First-principles data

Q: What does PET-MAD-S 1.6 (machine-learned potential) give for C₄Mo₂NbV (space group Cmmm)?
A: The average volume per atom is 10.3 Å³/atom.

Q: What does DFT-LDA give for AlO₂Pd (space group R-3m)?
A: The average volume per atom is 10.0 Å³/atom.

Q: What does MACE-MPA-0 (machine-learned potential) give for CaO₈Sn₃Sr (space group Cm)?
A: The average volume per atom is 14.9 Å³/atom.

Q: What does r2SCAN meta-GGA give for CdTi₅ (space group P-6m2) (at 10 GPa)?
A: The average volume per atom is 16.5 Å³/atom.

Task: estimate the PET-MAD-S 1.6 (machine-learned potential) result for InSn (space group I4₁/amd).
Answer: average volume per atom 26.6 Å³/atom

Task: estimate the TM result for Li2PtO3 (space group C2/m) (remark: doubtful: the cell isn't fully relaxed).
Answer: average volume per atom 9.2 Å³/atom

Q: What does r2SCAN+SOC give for BIn₃N₂P₂ (space group P-4m2) (-0.75% biaxial strain in the (001) plane)?
A: The average volume per atom is 16.6 Å³/atom.

Q: What does DFT-LDA give for AlCu₃O₆Sc₂ (space group C2/m)?
A: The average volume per atom is 11.3 Å³/atom.

Task: estimate the r2SCAN meta-GGA result for HfOSc₂Ta (space group P4/mmm).
Answer: average volume per atom 17.2 Å³/atom

Q: What does PET-OMAD-S (machine-learned potential) give for Ag₂BGaSSe₃ (space group P1)?
A: The average volume per atom is 20.5 Å³/atom.

Q: What does HSE06 hybrid DFT give for SiZn₄ (space group Cmmm)?
A: The average volume per atom is 16.5 Å³/atom.

Q: What does PET-OMAD-S (machine-learned potential) give for AgAl₂Ti (space group P4/mmm)?
A: The average volume per atom is 15.8 Å³/atom.

Task: estimate the HSE06 hybrid DFT result for Rb2NaIrCl6 (space group I4/m).
Answer: average volume per atom 26.7 Å³/atom

Task: estimate the N12 result for CoIr₂Ni (space group C2/m) (-0.75% uniaxial strain along [100]).
Answer: average volume per atom 12.4 Å³/atom

Task: estimate the SevenNet-0 (machine-learned potential) result for Ag4Ni (space group C2/m).
Answer: average volume per atom 16.5 Å³/atom

Task: estimate the DFT (PBEsol) result for CuAg4In3 (space group P-6m2).
Answer: average volume per atom 19.0 Å³/atom

Experimentally, LaO4V (P21/c) has a volume of 13.90 Å³/atom (293 K, diffraction).
Task: estimate the HSE06 hybrid DFT result for LaO₄V (space group I4₁/a).
Answer: average volume per atom 13.4 Å³/atom

Task: estimate the r2SCAN meta-GGA result for CaCo₂GeSi (space group Fmm2).
Answer: average volume per atom 15.3 Å³/atom

In experiments on unstrained Fe3O4 (Fd-3m), the volume is 10.56 Å³/atom (diffraction).
Task: estimate the r2SCAN meta-GGA result for magnetite (Fe3O4) (space group Fd-3m) (+1.5% uniaxial strain along [001]).
Answer: average volume per atom 10.8 Å³/atom

Q: What does PET-OMAD-S (machine-learned potential) give for Pt2Cd (space group P-3m1)?
A: The average volume per atom is 16.0 Å³/atom.

Q: What does HISS give for Mo₂NTi (space group P4/nmm)?
A: The average volume per atom is 12.5 Å³/atom.

Task: estimate the r2SCAN meta-GGA result for Zr2Ni2GaSb (space group I-42d).
Answer: average volume per atom 18.0 Å³/atom

Task: estimate the SOGGA result for AuCuMg₆Zn₄ (space group Imm2).
Answer: average volume per atom 16.7 Å³/atom

Task: estimate the MACE-MPA-0 (machine-learned potential) result for B₂Ga₅InP₈ (space group R3m).
Answer: average volume per atom 19.2 Å³/atom